{"compound": "chalcostibite CuSbS2", "space_group": "Pnma", "system": "at 8 GPa", "method": "DFT (r2SCAN)", "lattice constant a [Å]": 5.862, "lattice constant b [Å]": 3.672, "lattice constant c [Å]": 13.93, "density [g/cm³]": 5.527, "mean distance to the nearest neighbour [Å]": 2.275, "shortest distance from Cu to its first shell of neighbours [Å]": 2.206, "measured": "CuSbS2 (Pnma): a = 6.018, b = 3.796, c = 14.495 Å (diffraction, on the paper's own axes); CuSbS2 (chalcostibite, Pnma) at ambient pressure: density 4.959 g/cm³ (natural mineral, specific gravity)"}
{"compound": "PbSO", "space_group": "P21212", "method": "r2SCAN+rVV10", "lattice constant a [Å]": 4.806, "lattice constant b [Å]": 5.932, "lattice constant c [Å]": 8.739, "density [g/cm³]": 6.805, "mean distance to the nearest neighbour [Å]": 2.110}
{"compound": "In2NP", "space_group": "P3m1", "system": "external pressure of 1 GPa", "method": "DFT (r2SCAN)", "lattice constant a [Å]": 3.830, "lattice constant c [Å]": 18.99, "density [g/cm³]": 5.670, "mean distance to the nearest neighbour [Å]": 2.280, "shortest distance from N to its first shell of neighbours [Å]": 2.151, "longest distance from N to its first shell of neighbours [Å]": 2.283}
{"compound": "Rh2CuSi", "space_group": "P4/mmm", "method": "DFT (r2SCAN)", "lattice constant a [Å]": 2.876, "lattice constant c [Å]": 6.095, "density [g/cm³]": 9.798, "mean distance to the nearest neighbour [Å]": 2.503}
{"compound": "MgTiGa2", "space_group": "P4/mmm", "method": "DFT (r2SCAN)", "lattice constant a [Å]": 4.077, "lattice constant c [Å]": 3.894, "density [g/cm³]": 5.429, "mean distance to the nearest neighbour [Å]": 2.819, "shortest distance from Ti to its first shell of neighbours [Å]": 2.819, "longest distance from Ti to its first shell of neighbours [Å]": 2.883}
{"compound": "FeB-type HfSi", "space_group": "Pnma", "system": "(100) biaxial strain, ε = +1%", "method": "DFT (r2SCAN)", "lattice constant a [Å]": 6.811, "lattice constant b [Å]": 3.811, "lattice constant c [Å]": 5.278, "density [g/cm³]": 10.01, "mean distance to the nearest neighbour [Å]": 2.591, "shortest distance from Si to its first shell of neighbours [Å]": 2.474, "measured": "HfSi (Pnma): a = 6.889, b = 3.772, c = 5.223 Å (diffraction, on the paper's own axes); unstrained HfSi (Pnma): density 10.28 g/cm³ (X-ray)"}
{"compound": "As4S3O", "space_group": "P1", "system": "(001) biaxial strain, ε = +3%", "method": "r2SCAN+D3(BJ)", "lattice constant a [Å]": 5.664, "lattice constant b [Å]": 5.686, "lattice constant c [Å]": 6.463, "density [g/cm³]": 3.678, "mean distance to the nearest neighbour [Å]": 2.126, "shortest distance from S to its first shell of neighbours [Å]": 2.273}
{"compound": "CaAg2Ge2", "space_group": "I4/mmm", "system": "under uniaxial strain of -2% in the [110] direction", "method": "DFT (r2SCAN)", "lattice constant a [Å]": 4.290, "lattice constant c [Å]": 10.99, "density [g/cm³]": 6.587, "mean distance to the nearest neighbour [Å]": 2.660, "shortest distance from Ge to its first shell of neighbours [Å]": 2.393, "longest distance from Ge to its first shell of neighbours [Å]": 2.647, "measured": "unstrained CaAg2Ge2 (ThCr2Si2 type, I4/mmm): a = 4.33, c = 10.93 Å"}